Benchmark for CaCN2 (R-3m)

Lattice constant a. Calculations give 3.657 Å with PBEsol, 3.689 Å with r2SCAN and 3.722 Å with PBE. In the lab it is 3.701 Å (diffraction) and 3.68 Å (F5_1 type).

Volume. Calculations give 14.6 Å³/atom with HSE06, 14.26 Å³/atom with WC, 13.74 Å³/atom with LDA, 14.26 Å³/atom with PBEsol, 14.86 Å³/atom with SevenNet-0 (machine-learned potential), 14.54 Å³/atom with r2SCAN, 14.37 Å³/atom with rev-vdW-DF2, 14.46 Å³/atom with AFQMC on the volume (with the RPA's size correction), 14.86 Å³/atom with PBE, 14.91 Å³/atom with PET-OMat-S (machine-learned potential), 14.46 Å³/atom with r2SCANh, 14.52 Å³/atom with AM05, 14.6 Å³/atom with optB88-vdW and 15.06 Å³/atom with MACE-MPA-0 (machine-learned potential). Experiment gives 14.54 Å³/atom (diffraction).